Calculated properties

According to PBEsol+D3, tetragonal RbPb2I5 [I4/mcm] (at 2 gigapascals) has a calculated band gap of 1.75 eV.

In experiments on unstrained CsMgCl3 (P63/mmc), the band gap is 8.5 eV. According to HSE06@PBE, hexagonal cesium magnesium trichloride [P63/mmc] (under biaxial strain of -2.4% in the (0001) plane) has a calculated band gap of 6.59 eV.

As measured, unstrained NaPb3 (cubic, Pm-3m) has a band gap of 0 eV (a metal, no gap). At the DFT (LDA) level, tetragonal NaPb3 [P4/mmm] (-2.25% biaxial (110) strain at constant perpendicular cell length) shows a calculated band gap of 0.00 eV.

According to DFT-PBE, GdInN2 [R-3m] (+1% biaxial strain in the (0001) plane) has a calculated band gap of 0.79 eV.

In experiments on Ga2S3 (Cc), the band gap is 3.2 eV. At the DFT-HSE06 level, monoclinic Ga2S3 [Cc] shows a calculated band gap of 3.02 eV.

According to r2SCAN+rVV10, orthorhombic BeZn2 [Amm2] (under biaxial strain of +1% in the (100) plane) has a calculated band gap of 0.00 eV.

According to DFT (LDA), BaPbHf2O6 [P4/mmm] (+2.25% shear strain between [110] and [001]) has a calculated band gap of 3.33 eV.

At the DFT-PBE level, SiGeO4 [P21212] shows a calculated band gap of 2.95 eV.

Measurements on MgTe (phase not stated) find a band gap of 3.6 eV. According to GW (G0W0@PBE), NiAs-type magnesium telluride has a calculated band gap of 1.45 eV.

In experiments on unstrained InN (P63mc), the band gap is 0.7 eV (photoluminescence). According to HSEsol, indium(III) nitride (under uniaxial strain of +2.4% in the [0001] direction) has a calculated band gap of 0.55 eV.

At the optB88-vdW level, orthorhombic In5ScN6 [Pmm2] (constrained to the In5AlN6 lattice) shows a calculated band gap of 0.42 eV.

At the DFT-PBE level, orthorhombic W2MoO9 [Cmmm] shows a calculated band gap of 0.28 eV.

As measured, unstrained WS2 (3R, R3m) has an optical gap of 2.07 eV. According to PBE+D3(BJ), 3R-tungsten disulphide (under uniaxial strain of +2% in the [0001] direction) has a calculated band gap of 1.02 eV.

According to DFT-HSE06, AlBN2 [P-6m2] (at 2 GPa) has a calculated band gap of 3.39 eV.

According to WC, tetragonal Sr3HfTiO7 [I4mm] has a calculated band gap of 1.83 eV.

As measured, unstrained Ti2O3 (corundum, R-3c) has a band gap of 0.1 eV (approximate, low-temperature insulating phase). At the DFT (LDA) level, α-titanium sesquioxide (under uniaxial strain of +0.5% in the [0001] direction) shows a calculated band gap of 0.00 eV.